Simulation summary

Calculations on SrCaZrTiO6 in P-42c, no. 112 (+1% uniaxial deformation along [001]) with DFT (LDA) yield an atomic volume of 12.1 A^3/atom.
Measurements on unstrained SiBr4 (P21/c) find a volume of 33.91 Å³/atom (147 K, diffraction). With DFT (LDA), we obtain for silicon tetrabromide in P21/c, no. 14 (-0.75% uniaxial deformation along [001]) an atomic volume of 29.9 A^3/atom.
Calculations on the tin silicide SnSi2 in P6/mmm, no. 191 with DFT (PBE) yield an atomic volume of 20.3 A^3/atom.
Calculations on InGa2As2Sb in Imm2, no. 44 (ε_biax = +1% in the (001) plane) with DFT (PBEsol) yield an atomic volume of 26.5 A^3/atom.
With DFT (PBE), we obtain for Fe3Pd4Ni2Si3 in P-3m1 an atomic volume of 13.1 A^3/atom.
Calculations on AgSbF2Br2 in P4mm, no. 99 (ε_biax = +0.5% in the (001) plane) with DFT (LDA) (remark: doubtful: it relaxed to a cell whose proportions differ from the given one's by over 8%) yield an atomic volume of 18.2 A^3/atom.
Calculations on GeSi5 in I-4m2 (at 2 GPa) with TPSS yield an atomic volume of 20.3 A^3/atom.
Calculations on the tungsten molybdenum oxide WMoO6 in Imma, no. 74 (at 6 gigapascals) with DFT (r2SCAN) yield an atomic volume of 13.5 A^3/atom.